{"compound": "Fr₂N₂Br", "space_group": "C2/m, No. 12", "method": "PBEsol", "calculated band-gap energy [eV]": 0.0}
{"compound": "La4Ge3", "space_group": "I-43d", "method": "r2SCAN", "cell parameter a [angstrom]": 9.395, "lab value": "a = 9.356 Å"}
{"compound": "SrMg₂Pt", "space_group": "R3m, No. 160", "system": "(112̄0) slab, film thickness 11.5 Å", "method": "PBEsol", "surface energy σ [J/m2]": 0.8}
{"compound": "Sr₃Mn₂FeO₉", "space_group": "P3m1, No. 156", "system": "neutral Mn antisite on the Sr site (site 3 of 3), 45-atom supercell", "method": "r²SCAN+rVV10", "N(E) within ~0.4 eV of EF [states/eV per atom]": 0.148, "spin polarization near the Fermi level [%]": 65.95, "total magnetic moment per cell [μ_B]": 17, "largest on-site spin moment [μ_B]": 3.641}
{"compound": "LaNiGe", "space_group": "P6₃/mmc, No. 194", "system": "(112̄0) slab, film thickness 6.2 Å", "method": "r2SCAN", "WF [eV]": 3.4}
{"compound": "LiBeAs", "space_group": "P6₃mc, No. 186", "method": "PBEsol", "remark": "without LO-TO splitting", "highest Γ-point phonon frequency [cm^-1]": 508}
{"compound": "Nb2Mo2O9N", "space_group": "Imma", "system": "far pair", "method": "MS-B86bl", "N(E) within ~0.4 eV of EF [states/eV per atom]": 0.167}
{"compound": "SrHgO₂", "space_group": "R3̄m, No. 166", "method": "SG4", "average volume per atom [A^3/atom]": 20, "lab value": "SrHgO2 (P3221): volume = 20.14 Å³/atom (diffraction)"}
{"compound": "NbV₄W₅", "space_group": "P4/mmm, No. 123", "system": "(1 1 0) slab, film thickness 6.5 Å", "method": "r2SCAN", "surface energy σ [J/m2]": 3.1}
{"compound": "SbAsTe₃", "space_group": "Pnma, No. 62", "method": "PET-OMAD-S+D3(BJ) (machine-learned potential)", "remark": "without LO-TO splitting", "highest Γ-point phonon frequency [cm^-1]": 205}
{"compound": "SrNi₂Si₂N", "space_group": "I4/mmm, No. 139", "method": "PBEsol", "bulk modulus B0 [GPa]": 136}
{"compound": "VIn₁₅", "space_group": "Immm, No. 71", "system": "short dopant–dopant distance", "method": "r2SCAN", "shortest V···V pair distance d_min [angstrom]": 3.562}
{"compound": "β′-Mg₉Si₅", "system": "Bi incorporated on the Si sublattice (site 3 of 3), 1/10 substitution", "method": "AM05", "remark": "doubtful: it includes the strain energy of another functional's geometry", "substitution energy [eV]": 0.1}
{"compound": "Sn₅Ge₇", "space_group": "P3m1, No. 156", "system": "Bi incorporated on the Ge sublattice (site 1 of 7), 1/21 substitution", "method": "MS1", "calculated energy gap between occupied and unoccupied states [eV]": 0.000}
{"compound": "Si₂S₃", "space_group": "R3̄, No. 148", "method": "HSE06", "remark": "doubtful: it includes the strain energy of another functional's geometry", "E_form [eV per atom]": -0.2}
{"compound": "NiCuAl2", "space_group": "Fm-3m", "system": "(110) surface, 4.1 Å film", "method": "HISS", "remark": "doubtful", "WF [eV]": 4.8}
{"compound": "HfNbN₂", "space_group": "P6̄m2, No. 187", "system": "neutral vacant N site (next to 3 Hf and 3 Nb), 48-atom supercell", "method": "PBEsol", "N(E) within ~0.4 eV of EF [states/eV per atom]": 0.323}
{"compound": "Be₁₇Hf₂", "space_group": "R3̄m, No. 166", "system": "Ta incorporated on the Hf sublattice, 1/4 substitution", "method": "r2SCAN", "substitution energy [eV]": 0.5}
{"compound": "TaTi₂C₂Si", "space_group": "P3̄m1, No. 164", "system": "neutral C interstitial, 48-atom supercell", "method": "r²SCAN+SOC", "N(E) within ~0.4 eV of EF [states/eV per atom]": 0.266}
{"compound": "Nb₃VO₁₀", "space_group": "P1, No. 1", "method": "r2SCAN", "E_form [eV per atom]": -2.8}
{"compound": "Ta₃C₂", "space_group": "R3̄c, No. 167", "system": "(101̄1) slab, film thickness 9.0 Å", "method": "MS-B86bl", "WF [eV]": 3.5}
{"compound": "CoCu7", "space_group": "P4/mmm", "method": "WC", "N(E) within ~0.4 eV of EF [states/eV per atom]": 0.682, "spin polarization near the Fermi level [%]": -54.67, "largest on-site spin moment [μ_B]": 1.149}
{"compound": "Ru₂Ni₂Cu₃", "space_group": "R3m, No. 160", "system": "Ag incorporated on the Ru sublattice (next to 6 Cu and 6 Ru), 25% Ag doping", "method": "optB86b-vdW", "N(E) within ~0.4 eV of EF [states/eV per atom]": 0.964}
{"compound": "Ca₂Ni₂Ge", "space_group": "C2/c, No. 15", "system": "(1 0 0) slab, film thickness 8.9 Å", "method": "HSE06", "calculated band-gap energy [eV]": 0.0}
{"compound": "RuNi", "space_group": "P3m1, No. 156", "system": "(112̄0) slab, film thickness 5.2 Å", "method": "PBEsol", "⟨dNN⟩ [angstrom]": 2.435, "distance between the top and bottom atomic planes of the slab [angstrom]": 3.834, "shortest nearest-neighbor distance [angstrom]": 2.385}
{"compound": "TiNb₂", "space_group": "I4/mmm, No. 139", "system": "(1 1 0) slab, film thickness 11.5 Å", "method": "HSEsol", "remark": "doubtful: it includes the strain energy of another functional's geometry", "surface energy σ [J/m2]": 2.2}
{"compound": "ordered PtS₀.₈Se₁.₂", "space_group": "P3̄m1, No. 164", "system": "neutral Se antisite on the Pt site (site 1 of 3), 45-atom supercell", "method": "HSE06+D3(BJ)", "calculated largest energy gap near the Fermi level [eV]": 0.549, "calculated energy gap between occupied and unoccupied states [eV]": 0.549}
{"compound": "Y₃Ge₂Si₂", "space_group": "C2/m, No. 12", "method": "PBEsol", "E_form [eV per atom]": -0.8}
{"compound": "Sr₃V₂O₈ (strontium orthovanadate)", "space_group": "R3̄m, No. 166", "system": "Sc incorporated on the Sr sublattice (6-fold site), 1/12 substitution", "method": "HSE06", "remark": "doubtful: it includes the strain energy of another functional's geometry", "substitution energy [eV]": 1.9}
{"compound": "KNaZnO₂", "space_group": "C2/c, No. 15", "system": "(0 0 1) slab, film thickness 8.9 Å", "method": "HSE06", "electron affinity [eV]": 1.5}
{"compound": "La₂YLu₃O₉", "space_group": "P3m1, No. 156", "system": "neutral Lu antisite on the La site (site 2 of 2), 60-atom supercell", "method": "r2SCAN", "average outward displacement of the defect's nearest neighbors [angstrom]": -0.054}
{"compound": "Mg4In5Ga", "system": "(001) film, about 14 Å thick (on the ordered crystal's own axes)", "method": "BEEF-vdW", "remark": "doubtful", "N(E) within ~0.2 eV of EF [states/eV per atom]": 0.393}